Q: What does GLLB-SC give for CdBe3SSe3 in R3m?
A: The hole conductivity effective mass (directional harmonic mean) is 0.500 m₀.

Task: estimate the rigid-ion Morse (force field) result for SnSi3O8 in P3 (under biaxial strain of -1.5% in the (0001) plane).
Answer: strain energy 3.618 meV/atom and ⟨σ_∥⟩ (tension positive) -2.106 GPa

Q: What does DFT-PBEsol give for Hf2ZrNbO8 in P-4m2 (+1% (110) biaxial strain, out-of-plane dimension fixed)?
A: The theoretical band gap is 0.00 eV.

Q: What does PET-OMat-S (machine-learned potential) give for MgZn3O4 in Cm (ordered variant in P3m1)?
A: The energy measured from that of the Pm ordering with an unlike-pair fraction of 38% is 1.499 meV/atom.

Q: What does PET-OMAD-S (machine-learned potential) give for Ta2N2PBr in Pc?
A: The cell volume per atom is 18.7 Å³/atom.

Q: What does DFT-PBEsol give for Ag5CuSn2 in Pmm2 (uniaxial [100] strain of -1.5%)?
A: The distance from silver to the furthest atom in its first coordination sphere is 3.034 angstrom and the mean lateral strain ε_lat is 0.552 %.

Task: estimate the SevenNet-l3i5 (machine-learned potential) result for SrAu2As2 in P4/nmm.
Answer: lowest optical phonon frequency at Γ (imaginary shown as negative) -36.41 cm⁻¹

Task: estimate the DFT-PBEsol result for Sr2CaHf3O9 in P4/mmm (remark: doubtful).
Answer: hole conductivity effective mass (directional harmonic mean) 1.320 m₀

Task: estimate the PET-OMAD-S (machine-learned potential) result for Zr2SiGe in Immm (remark: without LO-TO splitting).
Answer: ω_max(Γ) 328 cm⁻¹

Q: What does DFT-PBE give for BaTi2O5 in C2/m (+3% (001) biaxial strain, out-of-plane dimension fixed)?
A: The conduction-band effective mass is 0.96 m₀.

Task: estimate the DFT-PBE result for a sheet of MgP2ZrS6 (on the lattice of MgP2TiS6).
Answer: theoretical band gap 0.00 eV

Task: estimate the DFT-PBE result for Ti3ReS8 in Pmm2 (same cell size and shape as Mo3ReS8).
Answer: average DOS within approximately ±0.4 eV of the Fermi level 0.349 states/eV per atom

Q: What does GFN1-xTB (tight binding) give for brookite TiO2 in Pbca (+2.4% biaxial strain in the (001) plane)?
A: The cell volume per atom is 9.9 Å³/atom.
When unstrained TiO2 (Pbca) is measured, the volume is 10.72 Å³/atom (diffraction).

Q: What does HSEsol give for Sc2AlBiO6 in R3 (under biaxial strain of -1% in the (0001) plane)?
A: The theoretical band gap is 3.99 eV.

Q: What does DFT-PBE give for VMn3Al2 in R-3c?
A: The largest local magnetic moment (spin contribution) is 1.670 Bohr magnetons.

Task: estimate the DFT-r2SCAN result for Ta2O5 in Pbam (remark: doubtful: it includes the strain energy of another functional's geometry).
Answer: energy relative to the I4/mmm phase -60.32 meV/atom